First-principles data

PBEsol gives rhombohedral C5Si3Ti2 (R3m, #160) (+0.8% axial strain in the [1-100] direction) (remark: doubtful) an electron effective mass of 0.70 m_e. PBE+D3(BJ) gives HfCl4 (P2/c) (+1% uniaxial strain along [100]) a lowest zone-center optical phonon frequency (negative if imaginary) of 36.92 1/cm, a mean high-frequency relative permittivity of 3.227 and a static refractive index n(0) averaged over directions of 1.796. PBEsol gives AlB2-type B2Ti an atomic volume of 8.4 Å³/atom. When it is measured, the volume is 8.55 Å³/atom (diffraction). PBE+D3 predicts that layered hexagonal AlN has a lowest zone-center optical phonon frequency (negative if imaginary) of 217.7 1/cm and a mean high-frequency relative permittivity of 4.654. When AlN (P63mc) is measured, the electronic permittivity is 4.6. r²SCAN predicts that monoclinic C4HfNbTa2 (P2/m, #10) has a unit-cell edge length a of 5.519 Å, a lattice parameter b of 3.187 Å, a lattice constant c of 5.520 Å, a mass density of 12.35 g cm⁻³, a nearest-neighbor distance averaged over all atoms of 2.240 Å and a lattice parameter β (conventional cell) of 109.3 °. SevenNet-0 (machine-learned potential) gives orthorhombic AlGaNSb (Pmm2, #25) (remark: doubtful: it relaxed to a cell whose proportions differ from the given one's by over 8%) a lowest zone-center optical phonon frequency (negative if imaginary) of 62.68 1/cm. PBE predicts that L12 Fe3Pt has a total magnetic moment per atom of 2.18 Bohr magnetons per atom. In experiments on Fe0.75Pt0.25 (alloy, Fm-3m), the saturation moment per atom is 2.2 μB (magnetization). r²SCAN predicts that monoclinic AgF4Ni (P2_1/c, #14) has a maximum spin magnetic moment on a single atom of 1.680 μ_B. PBE predicts that hexagonal HfMn6Sn6 (P6/mmm, #191) has a total magnetic moment per atom of 1.00 Bohr magnetons per atom. optB88-vdW predicts that RbCdSb (P4/nmm) has an atomic volume of 34.4 Å³/atom. r²SCAN+rVV10 predicts that monoclinic PdPt3Si4 (Pm, #6) ((100) biaxial strain, ε = +1.2%) has a mean density of states in a window of roughly ±0.2 eV centred on EF of 0.222 states/eV per atom. r²SCAN gives hexagonal HfN2W (P-6, #174) ((0001) biaxial strain, ε = +1.5%) a calculated band gap Eg of 0.00 eV.